{"formula": "Nb3CN2", "sg": "C2/m", "case": "(100) surface, 14.1 Å film", "xc": "LDA", "density of states within about 0.2 eV of the Fermi level [states/eV per atom]": 0.434}
{"formula": "SrMg4Ti", "sg": "P-6m2", "case": "neutral Ti antisite on the Mg site (TiMg) (next to 6 Mg), 36-atom cell, μ_i = μ_i(pure element)", "xc": "PET-OMat-S (machine-learned potential)", "formation energy [eV]": 1.39}
{"formula": "(110)-oriented Nowotny–Juza LiZnP surface", "case": "film 6.1 angstroms in thickness", "xc": "r2SCAN+D3(BJ)", "calculated smallest direct gap [eV]": 1.617}
{"formula": "PdNi3Si4", "sg": "Pm", "xc": "LDA", "density of states within about 0.4 eV of the Fermi level [states/eV per atom]": 0.287}
{"formula": "InAlN2", "sg": "Pmn21", "lab value": "Al0.5In0.5N (alloy, wurtzite, P63mc): optical gap = 2.56 eV (film, sputtered on sapphire, degenerate n-type 10^20-10^21 cm-3, Burstein-Moss shifted)", "xc": "HSEsol", "calculated band gap [eV]": 2.03}
{"formula": "TaSbNbAsO10", "sg": "Amm2", "xc": "PBEsol", "remark": "doubtful: it includes the strain energy of another functional's geometry", "energy of mixing from Ta2NbAsO10 and Sb2NbAsO10 in the Amm2 structure [meV/atom]": -1.712}
{"formula": "tetragonal WSi2", "sg": "I4/mmm", "case": "(001) surface, 15.6 Å film", "xc": "MACE-MPA-0 (machine-learned potential)", "surface energy [J/m²]": 2.23}
{"formula": "(001)-oriented bcc In surface", "case": "film 17.2 angstroms in thickness", "lab value": "In (I4/mmm): work function = 4.12 eV", "xc": "PBEsol", "work function [eV]": 3.56}
{"formula": "(110)-oriented AuAlGa surface", "sg": "F-43m", "case": "film 6.4 angstroms in thickness", "xc": "PBEsol+D3(BJ)", "work function [eV]": 4.59}
{"formula": "MnPtSb", "sg": "P42/mmc", "xc": "PBEsol", "formation energy [eV per atom]": -0.12}
{"formula": "GeSiN2O", "sg": "Cc", "xc": "LDA", "lattice constant a [Å]": 9.096, "lattice constant b [Å]": 5.616, "lattice constant c [Å]": 4.964, "β of the conventional cell [°]": 90.72}
{"formula": "Hf2ZrS2Se4", "sg": "Cm", "case": "ultrathin sheet, 1 ML", "xc": "PBE+D3(BJ)", "electron affinity [eV]": 5.03}
{"formula": "WVS4", "sg": "P-6m2", "case": "Nb on the W site (Nb_{W}), substituted fraction x = 1/4", "xc": "vdW-DF-C09", "remark": "doubtful: it includes the strain energy of another functional's geometry", "substitution energy [eV]": -0.69}
{"formula": "Cr3AlO4Cl4", "case": "neutral Cr vacancy (VCr) (6-fold site) in a sheet, simulation box of 24 atoms", "xc": "HSE06", "remark": "doubtful", "electron affinity [eV]": 6.60}
{"formula": "TaSiC2", "sg": "P63mc", "case": "neutral Si antisite on the Ta site (SiTa), 32-atom cell, μ_i = μ_i(pure element)", "xc": "PBE", "formation energy [eV]": -0.03}
{"formula": "Al2TeSe", "sg": "R3m", "case": "ultrathin sheet, 1 ML", "xc": "r2SCAN+rVV10", "remark": "doubtful", "ionization potential [eV]": 5.46}